{"formula": "Cs6PdSn2", "sg": "R-3m", "case": "no spin", "xc": "r2SCAN", "V/N [A^3/atom]": 49.2}
{"formula": "CuV5O12", "sg": "C2/m", "xc": "r2SCAN+U", "V/N [A^3/atom]": 10.3}
{"formula": "CaGeO3 garnet", "xc": "r2SCAN", "V/N [A^3/atom]": 12.1, "measured": "CaGeO3 (Pnma): volume 10.32 Å³/atom (diffraction)"}
{"formula": "Sc4InSe6", "sg": "Cmcm", "xc": "r2SCAN+rVV10", "V/N [A^3/atom]": 23.1}
{"formula": "Cu3Ag4", "sg": "I4/mmm", "xc": "r2SCAN", "V/N [A^3/atom]": 14.8}
{"formula": "LiCu7Ga8O16", "sg": "C2/m", "xc": "r2SCANh", "V/N [A^3/atom]": 10.8}
{"formula": "TiBe16Si15As32", "sg": "I-4", "xc": "r2SCANh", "V/N [A^3/atom]": 18.9}
{"formula": "Zn8Sc15GaO32", "sg": "R-3m", "case": "spin-paired calculation", "xc": "HSE06", "V/N [A^3/atom]": 11.8}